SevenNet-l3i5 (machine-learned potential) predicts that Ag2InAuSn2 in P-4m2, tetragonal (remark: doubtful: it relaxed to a cell whose proportions differ from the given one's by over 8%) has a volume of 24.6 Å³ per atom.
r2SCAN+D3(BJ) predicts that RuNO2F6 in Cmmm, orthorhombic (remark: doubtful) has a volume of 12.9 Å³ per atom.
PET-OMAD-S (machine-learned potential) predicts that TiTaAl6 in C2/m, monoclinic has a volume of 15.6 Å³ per atom.
r2SCAN-L predicts that TaRu2Cu in I-4m2, tetragonal has a volume of 14.3 Å³ per atom.
HSE06 predicts that TiS in P63/mmc (-1.2% uniaxial strain along [1-100]) has a volume of 14.4 Å³ per atom. In experiments on unstrained TiS (P63/mmc), the volume is 15.18 Å³/atom (diffraction).
r2SCAN gives NaTlS in P3m1, trigonal a volume of 27.4 Å³ per atom.
Stillinger-Weber (force field) gives CdZn4S2Te3 in R3m, rhombohedral ((10-10) biaxial strain, ε = -1.6%) a volume of 25.4 Å³ per atom.
PBEsol gives Cd3ZnS2Te2 in R3m, rhombohedral a volume of 27.6 Å³ per atom.